{"compound": "Mg3Ni2F12", "space_group": "Cmmm", "method": "r2SCAN+U", "magnetic moment per atom [Bohr magnetons per atom]": 0.0}
{"compound": "CaAlZrF9", "space_group": "P1, No. 1", "method": "HSE06", "V/N [A^3/atom]": 16}
{"compound": "Mo3S4", "space_group": "Amm2, No. 38", "method": "r²SCAN", "V/N [A^3/atom]": 18, "expt.": "Mo3S4 (R-3): volume 18.99 Å³/atom (diffraction)"}
{"compound": "Cr4O3(AsO4)2", "space_group": "P-1, No. 2", "method": "r2SCAN+U", "formation energy from the elements [eV atom⁻¹]": -1.9}
{"compound": "ThFe2Ni3", "space_group": "P6/mmm, No. 191", "method": "r²SCAN", "crystal density [g cm⁻³]": 9.92, "E_compound − E_competing phases [meV atom⁻¹]": 93, "energy of cohesion [eV atom⁻¹]": 5.04, "density of states at the Fermi level [per eV per atom]": 0.72}
{"compound": "YCu5S4", "space_group": "C2/c", "method": "GGA-PBE", "V/N [A^3/atom]": 17}
{"compound": "KSiBO4", "space_group": "P31c, No. 159", "method": "r²SCAN", "V/N [A^3/atom]": 12}
{"compound": "Cs3TaS4", "space_group": "I-43m, No. 217", "method": "GGA-PBE", "computed E_gap [eV]": 2.7}
{"compound": "BaP2", "space_group": "P21/c, No. 14", "method": "HSE06", "computed Eg (direct) [eV]": 1.12}
{"compound": "MgMn2P2", "space_group": "P-3m1", "method": "r2SCAN+rVV10", "crystal density [g cm⁻³]": 3.77, "E_compound − E_competing phases [meV atom⁻¹]": 21, "energy of cohesion [eV atom⁻¹]": 3.81}
{"compound": "Li5Fe2Cr3O10", "space_group": "C2/m, No. 12", "method": "GGA-PBE", "crystal density [g cm⁻³]": 4.36, "E_compound − E_competing phases [meV atom⁻¹]": 19, "energy of cohesion [eV atom⁻¹]": 4.93}
{"compound": "K2Mn2O3", "space_group": "P21/c, No. 14", "method": "r²SCAN", "crystal density [g cm⁻³]": 3.60, "E_compound − E_competing phases [meV atom⁻¹]": 24, "energy of cohesion [eV atom⁻¹]": 4.10}
{"compound": "Cu5F14", "space_group": "P-1, No. 2", "method": "r²SCAN", "crystal density [g cm⁻³]": 4.62, "energy of cohesion [eV atom⁻¹]": 3.34}
{"compound": "CoMnTeO6", "space_group": "P42nm, No. 102", "method": "r2SCAN+U", "crystal density [g cm⁻³]": 5.98}
{"compound": "W2Fe3Si", "space_group": "P63/mmc, No. 194", "method": "r²SCAN", "crystal density [g cm⁻³]": 12.33, "E_compound − E_competing phases [meV atom⁻¹]": -18, "energy of cohesion [eV atom⁻¹]": 5.92, "density of states at the Fermi level [per eV per atom]": 0.51}
{"compound": "Mn5Be4Ga3", "space_group": "P4/mmm, No. 123", "method": "r2SCAN+rVV10", "crystal density [g cm⁻³]": 6.36, "E_compound − E_competing phases [meV atom⁻¹]": 115, "energy of cohesion [eV atom⁻¹]": 3.63, "density of states at the Fermi level [per eV per atom]": 0.37}
{"compound": "MnReBr6", "space_group": "Pnnm", "method": "r2SCAN+U", "remark": "the magnetic order is undecided", "magnetic moment per atom [Bohr magnetons per atom]": 0.0}
{"compound": "K4Te2(CO3)", "space_group": "P-6m2, No. 187", "method": "HSE06", "computed E_gap [eV]": 2.1}
{"compound": "TaO2Cl", "space_group": "Cmcm", "method": "r2SCAN+rVV10", "crystal density [g cm⁻³]": 6.54, "E_compound − E_competing phases [meV atom⁻¹]": 9, "energy of cohesion [eV atom⁻¹]": 6.52}
{"compound": "Mo3Se4Cl4", "space_group": "P3m1", "method": "r2SCAN+rVV10", "crystal density [g cm⁻³]": 5.17, "E_compound − E_competing phases [meV atom⁻¹]": -12, "energy of cohesion [eV atom⁻¹]": 4.07}
{"compound": "chalcopyrite BeCN2", "method": "r²SCAN", "magnetic moment per atom [Bohr magnetons per atom]": 0.0}
{"compound": "CuHgSbTeSe2", "space_group": "Cmc21, No. 36", "method": "r2SCAN+rVV10", "computed E_gap [eV]": 0.4}
{"compound": "Ag2Cr4O13", "space_group": "P1, No. 1", "method": "r2SCAN+U", "computed Eg (direct) [eV]": 1.14}
{"compound": "AgMnTiI6", "space_group": "P312, No. 149", "system": "double counting: following, kelvin: 600", "method": "PBEsol+DMFT at 600 K", "proportion of states on the magnetic ions at that gap's poorer edge [%]": 84}